According to MACE-MPA-0 (machine-learned potential), orthorhombic IrCo₃Ni [Imm2] has a cell volume per atom of 11.9 Å³/atom.
According to DFT (PBEsol), orthorhombic Cu₂ZnI₄ [Fmm2] (remark: doubtful: it relaxed to a cell whose proportions differ from the given one's by over 8%) has a cell volume per atom of 30.1 Å³/atom.
At the DFT (PBEsol) level, hexagonal UFeGa [P-62m] (under uniaxial strain of +2.4% in the [0001] direction) shows a cell volume per atom of 15.7 Å³/atom.
At the PET-OMat-S (machine-learned potential) level, orthorhombic TiNiPb [Cmcm] shows a cell volume per atom of 16.9 Å³/atom.
According to MACE-MPA-0 (machine-learned potential), tetragonal ZrTiIr₄Cu₂ [P4/mmm] (-2% biaxial strain parallel to (100)) has a cell volume per atom of 14.4 Å³/atom.
According to DFT (PBEsol), rhombohedral LiIr₂AgO₆ [R3] has a cell volume per atom of 10.6 Å³/atom.
At the DFT (PBEsol) level, Sr2CdGeN [P21/m] shows a cell volume per atom of 24.2 Å³/atom.
According to r2SCAN meta-GGA, Sr6N2BiSb [Fm-3m] has a cell volume per atom of 28.3 Å³/atom.
According to DFT (PBEsol), tetragonal YCu₄Al₂ [I4/mmm] (-2.4% biaxial strain parallel to (001)) has a cell volume per atom of 14.1 Å³/atom.
At the HSE06 hybrid DFT level, monoclinic Pt₄MgGa₅ [Cm] (under uniaxial strain of +1% in the [001] direction) shows a cell volume per atom of 16.6 Å³/atom.
According to DFT (PBEsol), trigonal InGaNSb [P3m1] (under 3 GPa pressure) has a cell volume per atom of 19.0 Å³/atom.
At the HSE12 level, orthorhombic chrome carbide [Cmcm] (under uniaxial strain of +2.4% in the [010] direction) shows a cell volume per atom of 8.6 Å³/atom. Experimentally, unstrained Cr3C2 (Pnma) has a volume of 9.02 Å³/atom (diffraction).
According to SevenNet-0 (machine-learned potential), tetragonal Y₂Pt₄ZnAl₃ [P-4m2] has a cell volume per atom of 18.6 Å³/atom.
According to rVV10, monoclinic C₁₀H₉BrClNO₂ [P2₁] (under 4 GPa pressure) has a cell volume per atom of 9.1 Å³/atom. In the lab, C10H9BrClNO2 (P21) at ambient pressure shows a volume of 10.69 Å³/atom (110 K, diffraction).
At the DFT (PBEsol) level, tetragonal SnGe₇C₂ [I-4m2] shows a cell volume per atom of 19.0 Å³/atom.
According to WC, spinel magnesium orthogermanate has a cell volume per atom of 10.3 Å³/atom. In the lab, it shows a volume of 10.01 Å³/atom (diffraction).
At the r2SCAN meta-GGA level, tetragonal Sc₃Rh₂Pt [P4/mmm] (remark: doubtful: the k-mesh, or the interpolation on it, may be too coarse) shows a cell volume per atom of 16.9 Å³/atom.
At the MACE-MPA-0+D3(BJ) (machine-learned potential) level, GeI3 [R-3] (at 2 GPa) shows a cell volume per atom of 35.2 Å³/atom.
At the PET-OMAD-S (machine-learned potential) level, monoclinic Ba₂SrWO₆ [C2/m] shows a cell volume per atom of 15.6 Å³/atom.
At the DFT (PBEsol) level, Mg2HfPO6 [R3] shows a cell volume per atom of 11.0 Å³/atom.
According to HSE06 hybrid DFT, orthorhombic Fe₁₄AlPb [Cmmm] (remark: doubtful: the cell isn't fully relaxed) has a cell volume per atom of 13.5 Å³/atom.
According to SevenNet-0 (machine-learned potential), trigonal Cd₅ZnSSe₅ [P3m1] (-2% biaxial strain parallel to (0001)) has a cell volume per atom of 27.6 Å³/atom.
According to HSE06 hybrid DFT, tetragonal MgHg₈ [I4/mmm] has a cell volume per atom of 24.3 Å³/atom.
According to DFT (PBEsol), Ti6O [P-31m] (+1% uniaxial strain along [0001]) has a cell volume per atom of 14.9 Å³/atom. In experiments on unstrained Ti6O (P-31m), the volume is 15.43 Å³/atom (diffraction).